Experiment gives CsSCN (Pnma) a volume of 26.31 Å³/atom (diffraction). revTPSS predicts that cesium thiocyanate (CsSCN) in No. 62 has a volume of 27.9 Å³/atom.